[r²SCAN] W-Ru-Ir compound WRuIr2 [Ama2]: volume per atom = 14.3 Å^3/atom
[r²SCAN] Zr4CoIr [I422]: volume per atom = 19.5 Å^3/atom
[r²SCAN] NaHS3 [P21]: volume per atom = 19.7 Å^3/atom
[r²SCAN] silver zirconium fluoride Ag2ZrF6 [P21/c]: volume per atom = 16.9 Å^3/atom
[r²SCAN] La4Ge2Sb [I-42d]: volume per atom = 30.7 Å^3/atom
[r²SCAN+rVV10] barium palladium bromide BaPdBr5 [C2/c]: volume per atom = 29.1 Å^3/atom
[r²SCAN] silver zinc fluoride AgZnF5 [P-1]: volume per atom = 15.0 Å^3/atom
[r²SCAN+rVV10] Tl3InAt4 [I4/mmm]: volume per atom = 43.6 Å^3/atom
[r²SCAN+rVV10] cesium zinc chloride CsZn5Cl11 [C2/m]: volume per atom = 24.7 Å^3/atom
[r²SCAN] palladium gallium phosphide Pd8Ga2P [P4/mmm]: volume per atom = 14.7 Å^3/atom
[r²SCAN+rVV10] potassium silver cerium chloride KAgCeCl6 [P-31c]: volume per atom = 30.2 Å^3/atom
[r²SCAN] Ba-Ag-Au compound Ba6AgAu [R-3]: volume per atom = 54.9 Å^3/atom
[r²SCAN+U+rVV10] rubidium iron gold iodide RbFe2AuI8 [C2/m]: volume per atom = 40.5 Å^3/atom
[r²SCAN+rVV10] C7H14CdN2O11P2 [P-1]: volume per atom = 9.0 Å^3/atom
[r²SCAN] magnesium arsenide [R-3c]: volume per atom = 22.5 Å^3/atom; vs observed: Mg3As2 (Pn-3m): volume = 22.70 Å³/atom (diffraction)
[r²SCAN] Ba-Ca-Zn compound Ba2CaZn3 [Cmmm]: volume per atom = 30.5 Å^3/atom
[r²SCAN] Pd-Cu-In compound Pd3Cu2In [Cmmm]: volume per atom = 14.6 Å^3/atom
[r²SCAN] lanthanum molybdenum nitride LaMoN3 [C2/c]: volume per atom = 16.3 Å^3/atom
[r²SCAN] Sc-Rh-Ag compound Sc4Rh3Ag [P4/mmm]: volume per atom = 17.4 Å^3/atom
[r²SCAN] Ca2MgSbO6 [P21/c]: volume per atom = 12.0 Å^3/atom
[r²SCAN+U] NiPaIrO6 [P42nm]: volume per atom = 12.2 Å^3/atom
[r²SCAN+rVV10] potassium lanthanum promethium telluride K2LaPmTe4 [P2/m]: volume per atom = 37.4 Å^3/atom
[r²SCAN+rVV10] Na3Ac2PuSe6 [C2/m]: volume per atom = 28.8 Å^3/atom
[r²SCAN] barium strontium uranium oxide BaSr2UO6 [Pc]: volume per atom = 16.8 Å^3/atom
[r²SCAN] cesium barium copper fluoride Cs2BaCu2F7 [I4/mmm]: volume per atom = 17.1 Å^3/atom
[r²SCAN+rVV10] barium zirconium sulfide Ba2ZrS4 [P21/m]: volume per atom = 30.0 Å^3/atom
[r²SCAN] SrIn2 [Imma]: volume per atom = 29.9 Å^3/atom
[r²SCAN] niobium nickel carbide Nb4NiC2 [Cmcm]: volume per atom = 13.4 Å^3/atom
[r²SCAN] Sc6MgAl2 [P42/mnm]: volume per atom = 22.0 Å^3/atom
[r²SCAN+U] CaCr2O(PO4)2 [Pnma]: volume per atom = 11.6 Å^3/atom
[r²SCAN] barium iridium hydride Ba2IrH5 [I4mm]: volume per atom = 16.4 Å^3/atom
[r²SCAN] Ta-Ru-Pt compound Ta3Ru2Pt [Cmmm]: volume per atom = 15.9 Å^3/atom